PtPd₂Tl in P4/mmm (+1.6% isotropic strain within the (001) plane) was studied in DFT-PBEsol, where its electronic density of states near the Fermi level (within about 0.2 eV) equals 0.808 states/eV per atom, its average vF equals 3.473 10⁵ m/s, its energy difference ΔE with respect to the unstrained lattice equals 2.240 meV/atom and its average in-plane stress (tensile positive) equals 1.659 GPa.
Within DFT-PBEsol, CrInTe4 in P2/m (-3% uniaxial strain along [010]) is found to have an electronic density of states near the Fermi level (within about 0.4 eV) of 0.507 states/eV per atom, a maximum site-projected spin moment of 2.530 μB and a uniaxial stress (+ tensile, − compressive) of -1.272 GPa.
Within DFT (LDA), Ta₂TiWCo₈ in P-4m2 (remark: doubtful: the result may owe much to the strain of another method's geometry) is found to have an electronic density of states near the Fermi level (within about 0.4 eV) of 1.611 states/eV per atom and a maximum site-projected spin moment of 0.000 μB.
Within DFT-PBEsol, Mg₃PtAg₂ in P4/mmm is found to have a formation energy from the elements of -0.44 eV/atom.
K2NiF4-type Ca₂GeO₄ (under biaxial strain of +1.5% in the (001) plane, other dimensions fixed) was studied in DFT-r2SCAN, where its calculated lowest direct band-gap energy E_dir equals 4.164 eV.
SrHOI in C2/m was studied in DFT-r2SCAN, where its Debye temperature from elastic wave velocities equals 173.3 K.
Within DFT-HSE06, MgHg₂ZnTe₄ in P-4m2 (+1% axial strain along [001] at fixed cross-section) is found to have an average electron effective mass of 0.08 mₑ.
CuMoO₄ in C2/c was studied in PET-OMat-S (machine-learned potential) (remark: without LO-TO splitting), where its highest phonon wavenumber at q = 0 (without LO–TO splitting) equals 796 cm-1.
Cs2Cu2ZrTe4 in C222 was studied in DFT-PBEsol, where its optical transition energy (median) equals 3.679 eV.
Within DFT-r2SCAN, HfGe₂ in Cmcm is found to have an a-axis length of 3.779 Å, a lattice parameter b of 15.00 Å, a length of lattice vector c of 3.749 Å, a density ρ of 10.12 g/cm^3 and a mean distance to the closest neighbouring atom of 2.666 Å. In experiments on it, a = 3.815, b = 15.004, c = 3.78 Å (diffraction, on the paper's own axes).
TaNbVO₆ in Cm (moments aligned ↑↑↓) was studied in DFT-HSE06, where its net magnetization equals 0.11 Bohr magnetons per atom.
FePd₂PtNi₄ in Pm was studied in MACE-MPA-0 (machine-learned potential), where its compression modulus equals 196 GPa.
Al₂B₅N₄As₃ in Imm2 was studied in PET-OMAD-S (machine-learned potential), where its formation energy from the elements equals -0.26 eV/atom.
Be3CdHg3S7 in R3m (-1% uniaxial strain along [0001]) was studied in DFT-r2SCAN, where its directional harmonic mean hole mass ⟨1/mh*⟩⁻¹ equals 0.388 mₑ, its energy difference ΔE with respect to the unstrained lattice equals 0.835 meV/atom and its uniaxial stress (+ tensile, − compressive) equals -1.261 GPa.
ScPtAu₇ in Imm2 was studied in DFT-r2SCAN, where its compression modulus equals 153 GPa.
Within DFT-PBEsol, HfZr₃Sn₂As₂ in P3m1 is found to have a formation energy from the elements of -0.82 eV/atom.